Simulation summary

HSE06 run on ZrTiSi (zirconium titanium silicide) [#69] finished: calculated band gap = 0.00 eV
optB88-vdW run on LaYPdGa intermetallic [#38] finished: calculated band gap = 0.00 eV
r²SCAN run on TiRuFeGe (titanium ruthenium iron germanide) [#216], +1.5% uniaxial strain along [001] finished: calculated band gap = 0.33 eV
RS-DDH run on HgMgZnS₃ (mercury magnesium zinc sulfide) [#8] finished: calculated band gap = 2.19 eV
LC-ωPBE run on Pb₅SnS₄Se₂ [#164] finished: calculated band gap = 4.29 eV
HSE06 run on Hg4SSeTe2 [I-42m], +2.4% uniaxial strain along [110] finished: calculated band gap = 0.00 eV
HSE06 run on ZnS (zinc sulfide) [#156], +1.6% biaxial strain in the (0001) plane finished: calculated band gap = 3.26 eV [expt.: unstrained ZnS (phase not stated): band gap = 3.6 eV (300 K)]
HSE06 run on CdGePSb [#24] finished: calculated band gap = 0.55 eV
r²SCAN run on Ta2Nb4Mo3W3 [I4/mmm] finished: calculated band gap = 0.00 eV
HSE06 run on Hf₂GaB₆ (hafnium gallium boride) [#191] finished: calculated band gap = 0.00 eV
HSE12s+SOC run on W₂Ru₂CN [#44], on the lattice of Ti2Ru2CN finished: calculated band gap = 0.00 eV
BLYP run on In₃AlPAs₃ [#160], -1.5% uniaxial strain along [1-100] finished: calculated band gap = 0.16 eV
PBEsol+D3(BJ) run on Cd5S2Se3 [Imm2] finished: calculated band gap = 0.73 eV
v2-sregTM run on NiMo3Se8 [R-3] (remark: doubtful) finished: calculated band gap = 0.00 eV
DD-RSH-CAM+SOC run on La₃BiO₃ (lanthanum bismuth oxide) [#12] finished: calculated band gap = 0.95 eV
GGA-PBEsol run on Ti3Ta6MoW2 [Immm] finished: calculated band gap = 0.00 eV
r2SCAN+SOC run on Au₂InGaSe₄ (gold indium gallium selenide) [#82] finished: calculated band gap = 0.00 eV
r²SCAN run on CoNi₂Ga₃ intermetallic [#123] finished: calculated band gap = 0.00 eV
r²SCAN run on HfTiVInC [Pmmm] finished: calculated band gap = 0.00 eV
HSE06 run on Sc2Ni2Ge [Immm], +1% biaxial strain in the (010) plane finished: calculated band gap = 0.00 eV
r²SCAN run on isokite (CaMgPO₄F) finished: calculated band gap = 6.59 eV
LDA run on YAl₂ intermetallic [#191], -1% biaxial strain in the (0001) plane finished: calculated band gap = 0.00 eV [expt.: unstrained YAl2 (Fd-3m): band gap = 0 eV (a metal, no gap)]
HISS+SOC run on Ba2SrCd2 [P-3m1] finished: calculated band gap = 0.00 eV
HISS+SOC run on MoRu2 [Cmcm] finished: calculated band gap = 0.00 eV
LDA run on ZnSnAs2 [P-4m2] finished: calculated band gap = 0.00 eV [expt.: ZnSnAs2 (I-42d): band gap = 0.7 eV]
r2SCANh run on Cu₃Sc₃SiSe₈ [#81], -1.2% biaxial strain in the (001) plane finished: calculated band gap = 2.11 eV
DD-RSH-CAM run on Mg₂HgSTe₂ [#44] finished: calculated band gap = 2.14 eV
r2SCAN+D3(BJ) run on TiSn₂S₂Se₄ [#12] (remark: doubtful: the gap is so narrow that the bands may be crossed or inverted) finished: calculated band gap = 0.12 eV
LDA run on HgSn₂ZnTe₄ (mercury tin zinc telluride) [#12] finished: calculated band gap = 0.00 eV
HSE06 run on BaBiO₂Cl [#107] finished: calculated band gap = 2.94 eV [expt.: BaBiO2Cl (Cmcm): band gap = 3.71 eV (powder, UV-vis diffuse reflectance)]
EV93 run on BaZnO₂ (barium zinc oxide) [#152], -3.6% uniaxial strain along [0001] finished: calculated band gap = 3.00 eV
HSE06 run on Si2GeSn [Cm], -1.5% uniaxial strain along [010], other dimensions held finished: calculated band gap = 0.42 eV